Simulation summary

## Au2Br3 (R-3c)
r²SCAN results
density of states N(E) averaged over approximately EF ± 0.2 eV: 0.806 states/eV per atom

## TaW (Cmmm, no. 65)
GGA-PBE results
E_f: -0.1 eV atom⁻¹

## In3Na5O4 (C2/m, no. 12)
GGA-PBEsol results
remark: doubtful: it includes the strain energy of another functional's geometry
E_f: -0.9 eV atom⁻¹

## MnFe2V2O8 (Cmce, no. 64)
r²SCAN results
net magnetic moment μ: 0.2 Bohr magnetons per atom

## CaCu5-type LaCo5, under 12 GPa pressure
MACE-MPA-0 (machine-learned potential) results
cell volume per atom: 13 Å3/atom
measured: LaCo5 (P6/mmm) at ambient pressure: volume 14.96 Å³/atom (diffraction)

## K2Ca2AsP (P4mm, no. 99)
GGA-PBE results
incompressibility: 23 GPa

## Ga3P2As (P3m1, no. 156), keeping the In3P2As lattice
GGA-PBE results
remark: without LO-TO splitting
highest phonon wavenumber at q = 0 (without LO–TO splitting): 270 1/cm

## Rb2CaH4 (I4/mmm), -3% biaxial strain in the (110) plane
rVV10 results
harmonic mean of the directional hole effective masses: 1.296 m_e
strain energy per atom: 5.719 meV atom⁻¹
average in-plane stress (tensile positive): -1.554 GPa

## Li2ZrMoO6 (R3, no. 146)
GGA-PBE results
remark: doubtful
CBM effective mass: 1.54 m_e

## Sc2InN3 (Immm), -3.6% uniaxial strain along [100], other dimensions held
LDA results
computed band-gap energy: 0.8 eV

## rutile MgF2 (P42/mnm), +3% biaxial strain in the (001) plane, other dimensions held
LDA results
computed direct gap Eg,dir: 6.694 eV
measured: unstrained MgF2 (P42/mnm): optical gap 11.8 eV (single crystal, approximate one-photon absorption edge)

## ZnIn5 (R32, no. 155), (0001) in-plane biaxial strain of +1%
r²SCAN results
remark: doubtful
strain energy per atom: 0.735 meV atom⁻¹